Simulation summary

Q: What does DFT-PBE give for Ge3Si5 (P3m1) (under -3% of biaxial strain in the (0001) plane)?
A: The lattice constant a is 3.809 Å and the lattice constant c is 13.05 Å.

Q: What does DFT-PBEsol give for rock-salt cesium chloride?
A: The lattice constant a is 6.885 Å, the density is 3.426 g/cm³, the mean distance to the nearest neighbour is 3.443 Å and the shortest distance between two atoms is 3.443 Å.
When it is measured, a = 6.94 Å (β, NaCl type) and the density is 3.23 g/cm³ (halite type, high-temperature phase).

Q: What does DFT-PBE give for P substituting for Se (next to 4 Hg) in HgZn2S2Se (P3m1) (1 in 6)?
A: The lattice constant a is 3.980 Å, the lattice constant c is 20.18 Å, the mean distance from the doped site to its 4 nearest neighbours is 2.445 Å and the change in volume per atom is -1.373 %.

Task: estimate the DFT-PBE result for Li_Pd (next to 3 Ni and 9 Pd) in Pd3Ni4 (No. 166) (16.7% Li).
Answer: lattice constant a 2.643 Å, lattice constant c 44.50 Å, mean distance from the doped site to its 12 nearest neighbours 2.635 Å and change in volume per atom -1.538 %

Task: estimate the DFT-PBE result for N substituting for O (3-fold site) in ZnSnO2 (Pm) (6.25% N).
Answer: lattice constant a 3.572 Å, lattice constant b 3.454 Å, lattice constant c 5.156 Å, mean distance from the doped site to its 3 nearest neighbours 2.065 Å and change in volume per atom -1.194 %

Task: estimate the DFT-PBEsol result for ZrTa6 (No. 148).
Answer: lattice constant a 12.39 Å, lattice constant c 2.870 Å, density 15.36 g/cm³, mean distance to the nearest neighbour 2.817 Å and mean distance from Zr to its 8 nearest neighbours 2.908 Å

Q: What does DFT-PBEsol give for Al_In in Ni6InAs (No. 123) (1 in 4)?
A: The lattice constant a is 3.589 Å, the lattice constant c is 7.174 Å, the mean distance from the doped site to its 12 nearest neighbours is 2.524 Å and the change in volume per atom is -1.609 %.

Q: What does DFT-PBEsol give for a sheet of InSbTe3?
A: The lattice constant a is 4.241 Å, the mean distance to the nearest neighbour is 2.960 Å, the height between the outermost atoms is 7.067 Å and the mean distance from In to its 6 nearest neighbours is 2.994 Å.

Q: What does DFT-r2SCAN give for In_Sn (site 1 of 2) in NaLiSn4As4 (No. 2) (1 in 12)?
A: The lattice constant a is 4.004 Å, the lattice constant b is 6.996 Å, the lattice constant c is 9.262 Å, the mean distance from the doped site to its 3 nearest neighbours is 2.666 Å and the change in volume per atom is 0.861 %.

Q: What does DFT-PBE give for In_Ir (site 1 of 3) in Ir6Pt (No. 166) (4.17% In)?
A: The lattice constant a is 2.759 Å, the lattice constant c is 47.26 Å, the mean distance from the doped site to its 12 nearest neighbours is 2.786 Å and the change in volume per atom is 1.146 %.

Q: What does DFT-PBE give for Pb_Ga (site 3 of 5) in Ga5AlN6 (No. 8) (1 in 15)?
A: The lattice constant a is 11.94 Å, the lattice constant b is 3.237 Å, the lattice constant c is 7.706 Å, the mean distance from the doped site to its 4 nearest neighbours is 2.250 Å and the change in volume per atom is 3.456 %.

Q: What does DFT-PBEsol give for WMoNi4 (C2/m)?
A: The lattice constant a is 8.434 Å, the lattice constant b is 2.608 Å, the lattice constant c is 7.215 Å, the density is 11.91 g/cm³, the mean distance to the nearest neighbour is 2.522 Å and the β of the conventional cell is 115.3 °.

Task: estimate the DFT-PBEsol result for IrCuAl4 (No. 97).
Answer: lattice constant a 6.030 Å, lattice constant c 4.948 Å, density 6.713 g/cm³, mean distance to the nearest neighbour 2.544 Å and mean distance from Ir to its 10 nearest neighbours 2.558 Å

Task: estimate the PBE+D3(BJ) result for In_V (next to 3 Se and 3 Te) in V2S2SeTe (No. 156) (8.33% In).
Answer: lattice constant a 3.288 Å, lattice constant c 24.84 Å, mean distance from the doped site to its 6 nearest neighbours 2.838 Å and change in volume per atom 2.578 %

Q: What does DFT-r2SCAN give for Ga3AsN2 (Cmc21)?
A: The lattice constant a is 10.37 Å, the lattice constant b is 5.937 Å and the lattice constant c is 5.601 Å.

Q: What does DFT-r2SCAN give for Ga_Sn in Zr2CSn MAX phase (12.5% Ga)?
A: The lattice constant a is 3.373 Å, the lattice constant c is 14.59 Å, the mean distance from the doped site to its 12 nearest neighbours is 3.220 Å and the change in volume per atom is -0.692 %.

Task: estimate the DFT-PBE result for Ni2InSb (No. 31).
Answer: lattice constant a 3.816 Å, lattice constant b 6.154 Å, lattice constant c 5.796 Å, density 8.635 g/cm³, mean distance to the nearest neighbour 2.577 Å and shortest distance between two atoms 2.515 Å

Q: What does DFT-PBE give for Ta_V in L12 VPt3 (1 in 8)?
A: The lattice constant a is 3.931 Å, the mean distance from the doped site to its 12 nearest neighbours is 2.785 Å and the change in volume per atom is 0.930 %.

Q: What does DFT-PBE give for Sn_Si (9-fold site) in TiPdSi2 (No. 11) (6.25% Sn)?
A: The lattice constant a is 4.938 Å, the lattice constant b is 3.608 Å, the lattice constant c is 6.975 Å, the mean distance from the doped site to its 9 nearest neighbours is 2.777 Å and the change in volume per atom is 2.245 %.

Task: estimate the DFT-PBE result for DyLaRu6B4 (No. 191).
Answer: lattice constant a 5.554 Å, lattice constant c 6.049 Å, density 9.773 g/cm³, mean distance to the nearest neighbour 2.335 Å and mean distance from B to its 6 nearest neighbours 2.204 Å

Q: What does DFT-PBE give for Cd substituting for Zn in BeZnO2 (P3m1) (1 in 9)?
A: The lattice constant a is 2.987 Å, the lattice constant c is 5.066 Å, the mean distance from the doped site to its 4 nearest neighbours is 2.129 Å and the change in volume per atom is 2.099 %.

Q: What does DFT-PBE give for Hf2Ge (No. 140)?
A: The lattice constant a is 6.632 Å and the lattice constant c is 5.326 Å.
Experiment gives Hf2Ge (I4/mcm) a = 6.596, c = 5.291 Å (polycrystal, X-ray powder diffraction).

Task: estimate the DFT-PBEsol result for Pt_Ni in CoNiSi4 (No. 123) (1 in 4).
Answer: lattice constant a 3.797 Å, lattice constant c 5.414 Å, mean distance from the doped site to its 8 nearest neighbours 2.439 Å and change in volume per atom 2.908 %

Q: What does DFT-PBE give for defect chalcopyrite zinc gallium telluride?
A: The lattice constant a is 6.059 Å and the lattice constant c is 12.02 Å.
Measurements on ZnGa2Te4 (I-4) find a = 5.937, c = 11.87 Å (defect chalcopyrite, 298 K, structure type marked uncertain).

Task: estimate the DFT-r2SCAN result for fluorite-type strontium chloride.
Answer: lattice constant a 6.994 Å
In experiments on it, a = 6.977 Å (fluorite type).

Q: What does DFT-PBEsol give for Zr3HfO8 (No. 115)?
A: The lattice constant a is 3.578 Å and the lattice constant c is 10.33 Å.

Task: estimate the DFT-PBEsol result for In_Zn in PdZnAl4 (No. 166) (1 in 4).
Answer: lattice constant a 4.204 Å, lattice constant c 20.76 Å, mean distance from the doped site to its 8 nearest neighbours 2.755 Å and change in volume per atom 3.164 %

Q: What does DFT-PBEsol give for In3Al2Sb5 (No. 8)?
A: The lattice constant a is 7.794 Å, the lattice constant b is 4.526 Å, the lattice constant c is 18.56 Å, the density is 5.159 g/cm³, the mean distance to the nearest neighbour is 2.733 Å and the mean distance from In to its 4 nearest neighbours is 2.796 Å.

Task: estimate the DFT-PBE result for Al_Si (site 2 of 4) in GeSi4C5 (No. 156) (1 in 16).
Answer: lattice constant a 3.131 Å, lattice constant c 12.87 Å, mean distance from the doped site to its 4 nearest neighbours 1.987 Å and change in volume per atom 0.817 %

Q: What does DFT-PBEsol give for As_S in BaAg2S2 (No. 12) (under -3% of biaxial strain in the (10-10) plane, 25% As)?
A: The lattice constant a is 7.801 Å, the lattice constant b is 4.185 Å, the lattice constant c is 6.935 Å, the mean distance from the doped site to its 4 nearest neighbours is 2.584 Å and the change in volume per atom is 1.731 %.

Q: What does PBE+D3(BJ) give for Hf3TiSe8 (No. 12)?
A: The lattice constant a is 13.63 Å, the lattice constant b is 3.668 Å, the lattice constant c is 12.68 Å, the density is 7.192 g/cm³, the mean distance to the nearest neighbour is 2.621 Å and the β of the conventional cell is 117.8 °.

Task: estimate the DFT-PBE result for SrHfCO (No. 160).
Answer: lattice constant a 3.437 Å, lattice constant c 17.88 Å, density 8.008 g/cm³, mean distance to the nearest neighbour 2.369 Å and shortest distance between two atoms 2.229 Å